Computed values

| crystal | space group | system | functional | remark | result | lab value |
|---|---|---|---|---|---|---|
| defect chalcopyrite cadmium selenogallate | - | under biaxial strain of -1.5% in the (001) plane | HSE06@PBE | - | computed minimum direct band gap 2.095 eV | unstrained CdGa2Se4 (I-4): smallest direct gap 2.43 eV (direct, optical absorption) |
| orthorhombic germanium(II) fluoride | P2$_{1}$2$_{1}$2$_{1}$, No. 19 | under uniaxial strain of +4.5% in the [001] direction | HSE06@PBE | - | computed minimum direct band gap 5.562 eV | - |
| tetragonal Fe$_{2}$Ni | I4/mmm, No. 139 | - | DFT-PBE | - | net magnetization 1.88 μ_B/atom | - |
| 4H-germanium | P6$_{3}$/mmc, No. 194 | under biaxial strain of -1.2% in the (0001) plane | PET-OMat-S (machine-learned potential) | - | cell volume per atom 23.5 Å^3/atom | unstrained Ge (Fd-3m): volume 22.64 Å³/atom (298 K, diffraction) |
| chalcopyrite magnesium silicon nitride | I$\bar{4}$2d, No. 122 | under uniaxial strain of +0.5% in the [001] direction | DFT-PBE | - | effective mass of electrons 0.42 m0 | - |
| caesium silver indium chloride double perovskite | Fm$\bar{3}$m, No. 225 | under biaxial strain of +1.5% in the (001) plane | DFT-PBEsol | - | E$_{strain}$ 1.762 meV/atom; average in-plane stress (tensile positive) 0.627 GPa | - |
| monoclinic ordered W$_{0.125}$Mo$_{0.875}$ | P2/m, No. 10 | under biaxial strain of -1.2% in the (100) plane | PET-MAD-S 1.6 (machine-learned potential) | - | E$_{strain}$ 5.152 meV/atom; average in-plane stress (tensile positive) -4.232 GPa | - |
| orthorhombic AuCdIn$_{8}$ | C222, No. 21 | - | PET-OMat-S (machine-learned potential) | - | E$_{form}$ -0.04 eV per atom | - |
| orthorhombic chromium(VI) sulfide | Ama2, No. 40 | - | PBE+D3(BJ) | - | computed minimum direct band gap 0.233 eV | - |
| tetragonal Mo$_{2}$Al$_{2}$Cu | I4mm, No. 107 | - | SevenNet-0 (machine-learned potential) | doubtful: it relaxed to a cell whose proportions differ from the given one's by over 8% | cell volume per atom 14.8 Å^3/atom | - |
| L12-ordered Fe$_{3}$Pt | - | - | DFT-PBE | - | K$_{0}$ 174 GPa | - |
| monoclinic Cr$_{2}$AlAs | P2$_{1}$, No. 4 | under biaxial strain of +1.5% in the (100) plane | DFT-PBEsol | - | near-Fermi-level density of states (DOS, window half-width ≈ 0.2 eV) 0.874 states/eV per atom; spin polarisation in the vicinity of the Fermi level 15.17 %; max. atomic spin moment m$_{s}$ 1.391 Bohr magnetons; E$_{strain}$ 4.812 meV/atom; average in-plane stress (tensile positive) 4.000 GPa | - |
| RuIrCo | P3m1 | +2% uniaxial strain along [11-20] | DFT-PBEsol | - | average strain perpendicular to the loading direction -0.460 % | - |
| orthorhombic bismuth selenide iodide | Pnma, No. 62 | - | PBE+D3(BJ) | - | cell volume per atom 31.9 Å^3/atom | volume 32.34 Å³/atom (293 K, diffraction) |
| 2H-tungsten(IV) sulfide | P6$_{3}$/mmc, No. 194 | - | rev-vdW-DF2 | - | second-order elastic constant C$_{33}$ 52.31 GPa; second-order elastic constant C$_{44}$ 17.48 GPa; Poisson's ratio from the Hill-averaged bulk and shear moduli 0.206 | - |
| orthorhombic ordered W$_{0.5}$Mo$_{0.5}$Se$_{2}$ | Pmmn, No. 59 | under biaxial strain of -0.5% in the (010) plane | PET-OMat-S+D3(BJ) (machine-learned potential) | - | cell volume per atom 19.7 Å^3/atom | - |
| tetragonal Ni$_{2}$AlSb | P4mm, No. 99 | - | DFT-PBE | - | lattice constant a 3.425 Å; unit cell dimension c 5.117 Å; volumetric mass density 7.361 g cm⁻³; mean nearest-neighbour (NN) spacing 2.467 Å; shortest Al–X distance (X in the first shell) 2.398 Å; distance from Al to its farthest first-shell neighbor 2.994 Å | - |
| orthorhombic Pb$_{2}$ZrSnO$_{6}$ | Pmm2, No. 25 | - | MACE-MPA-0 (machine-learned potential) | without LO-TO splitting | highest-frequency Γ mode without LO–TO splitting 662 cm^-1 | - |
| rhombohedral Rb$_{4}$Co$_{7}$Ge$_{2}$ | R$\bar{3}$m, No. 166 | - | DFT-PBE | - | net magnetization 0.91 μ_B/atom | - |
| CuO | Fm-3m | - | DFT (LDA) | - | near-Fermi-level density of states (DOS, window half-width ≈ 0.4 eV) 0.683 states/eV per atom; highest zone-center phonon frequency of the computed cell 414.8 cm^-1 | - |
| orthorhombic barium titanium selenide | Amm2, No. 38 | - | WC | - | cell volume per atom 25.3 Å^3/atom | - |
| tetragonal Pb$_{3}$ZnS$_{2}$Se$_{2}$ | I4/mmm, No. 139 | - | PET-OMAD-S (machine-learned potential) | - | E$_{form}$ -0.44 eV per atom | - |
| ordered In$_{0.5}$Ga$_{0.5}$Se | - | 2D sheet | WC | - | effective mass of electrons 0.15 m0 | - |
| hexagonal RhCu | P$\bar{6}$m2, No. 187 | under biaxial strain of +2% in the (0001) plane | DFT-PBEsol | - | cell volume per atom 13.0 Å^3/atom | - |
| hexagonal TaWSe$_{4}$ | P$\bar{6}$m2, No. 187 | - | DFT (LDA) | - | near-Fermi-level density of states (DOS, window half-width ≈ 0.2 eV) 0.441 states/eV per atom | - |
| Au2PbSnO4 | P-3m1 | at 10 GPa | MACE-MPA-0 (machine-learned potential) | - | cell volume per atom 15.5 Å^3/atom | - |
| PtSe2 | - | sheet | DFT (r2SCAN) | - | CBM depth below vacuum 4.37 eV | - |
| cubic barium metatitanate | - | - | hybrid DFT (HSE06) | - | computed E$_{gap}$ 3.21 eV | band gap 3.41 eV (thermal gap from high-temperature equilibrium conductivity (above 600 C), conductivity minimum vs PO2) |
| trigonal Mg$_{3}$SeTe$_{2}$ | P$\bar{3}$m1, No. 164 | - | AM05 | - | min. optical phonon freq. at Γ (imag. as negative) 65.94 cm^-1 | - |
| trigonal ordered WSe$_{0.5}$Te$_{1.5}$ | P$\bar{3}$m1, No. 164 | - | rev-vdW-DF2 | - | E$_{form}$ -0.15 eV per atom | - |
| ZrSiTe | P4/nmm | -3% uniaxial strain along [110], other dimensions held | PBE+D3(BJ) | without LO-TO splitting | highest-frequency Γ mode without LO–TO splitting 349 cm^-1 | - |
| In3Ga2AlP6 | C222 | - | DFT-PBE | - | computed E$_{gap}$ 1.26 eV | - |